DFT results

RuAl$_2$ [I4/mmm], [110] axis strained uniaxially by +1% by WC => theoretical band gap 0.0 eV [observed: unstrained RuAl2 (Fddd): band gap 0.3 eV (polycrystal, 95% dense, Arrhenius fit of resistivity above 500 K)]
Mn2BiSb3 [Fmm2], on the lattice of Ti2BiSb3 by HSE => theoretical band gap 0.0 eV
SbP [C2/m], at p = 2 GPa by GGA-PBEsol => theoretical band gap 0.0 eV
ordered GeS$_{0.25}$Se$_{0.75}$ [P4/mmm] by r²SCAN => theoretical band gap 0.0 eV [observed: GeS0.25Se0.75 (alloy, Pnma): band gap 1.27 eV (nanostructure, diffuse reflectance)]
CuZrF$_6$ [P$\bar{1}$] by HSE => theoretical band gap 3.8 eV
MgSn$_3$O$_4$ [I4mm], sheared by +1.2% between the [110] and [001] axes by r²SCAN+D3(BJ) => theoretical band gap 1.1 eV
HfNb$_2$TiO$_8$ [P2/m] by SCAN => theoretical band gap 0.0 eV
YAsO4 [P21/c] by PBEsol0 => theoretical band gap 4.6 eV
As$_2$S$_2$Se [R3m], +0.5% biaxial strain parallel to (0001) by HSE06+D3 => theoretical band gap 1.1 eV [observed: unstrained As2S2Se (amorphous): optical gap 2.1 eV]
antiperovskite Ca3SnO [Pm-3m] by HSE12s (remark: doubtful) => theoretical band gap 0.4 eV
2H-CuGaO$_2$ [P6$_3$/mmc] by r²SCAN => theoretical band gap 1.3 eV [observed: CuGaO2 (Pna21): band gap 1.47 eV (powder, diffuse reflectance absorption edge)]
CoNi$_2$In [I$\bar{4}$m2] by r²SCAN => theoretical band gap 0.0 eV
CaAu4In2 [I4/mmm], -2% biaxial strain in the (100) plane by HSE => theoretical band gap 0.0 eV
MnFe8Pd2Ni [Pmm2], -1.2% uniaxial strain along [001] by HISS => theoretical band gap 0.0 eV
CuGe$_2$SSe$_2$ [Imm2] by r²SCAN => theoretical band gap 0.0 eV
Ga$_2$Se$_3$ [P6$_1$], +1% biaxial strain parallel to (10$\bar{1}$0) by B1WC => theoretical band gap 1.9 eV [observed: unstrained Ga2Se3 (phase not stated): band gap 1.98 eV]
W$_2$P$_3$ [C2/m] by GGA-PBEsol => theoretical band gap 0.0 eV
CuPtNi2Al2 [Amm2], +0.8% uniaxial strain along [001] by HSE => theoretical band gap 0.0 eV
HgIn4P4Te [R3m] by HSE => theoretical band gap 0.4 eV
Au$_2$Pd$_3$NiIn$_2$ [Amm2] by DFT-LDA => theoretical band gap 0.0 eV
Ti$_4$CoCu$_8$Al$_3$ [P4/mmm], +0.8% biaxial strain parallel to (001) by r²SCAN => theoretical band gap 0.0 eV
NaBaVF$_6$ [P312], -0.5% biaxial strain parallel to (0001) by sX-LDA => theoretical band gap 5.2 eV
Sb4Te4Se3S [P1], -3% uniaxial strain along [010], other dimensions held by BEEF-vdW => theoretical band gap 0.0 eV
Ge$_4$Si$_5$C$_3$ [Cm], at p = 4 GPa by OFR2 => theoretical band gap 0.0 eV
BaZn$_2$As$_2$ [P$\bar{3}$m1], +2% biaxial strain parallel to (0001) by GGA-PBEsol => theoretical band gap 0.0 eV [observed: unstrained BaZn2As2 (tetragonal ThCr2Si2-type (beta), I4/mmm): band gap 0.23 eV (ceramic, four-probe dc conductivity)]
orthorhombic WP$_2$, sheared by +2.25% between the [001] and [100] axes by r²SCAN => theoretical band gap 0.0 eV [observed: unstrained WP2 (Cmc21): band gap 0 eV (a metal, no gap)]
AgAlS$_2$ [P4$_2$/m] by HSE => theoretical band gap 4.1 eV [observed: AgAlS2 (chalcopyrite, I-42d): band gap 3.13 eV]
Sr$_3$Cu$_2$Fe$_2$O$_5$S$_2$ [I4/mmm], -1% biaxial strain parallel to (001) by GGA-PBEsol => theoretical band gap 0.0 eV
SrNa$_2$S$_2$ [P$\bar{3}$m1] by DFT-LDA => theoretical band gap 2.7 eV
9R-ZnS by HSE => theoretical band gap 3.4 eV [observed: ZnS (zincblende, F-43m): band gap 3.66 eV (300 K)]
Ti$_{2}$TaMoRh$_{2}$ [P4mm], on the lattice of Ti2TaMoCu2 by HSE12s => theoretical band gap 0.0 eV
PNi$_2$GaO$_6$ [R3] by GW (G0W0@r²SCAN) => theoretical band gap 3.6 eV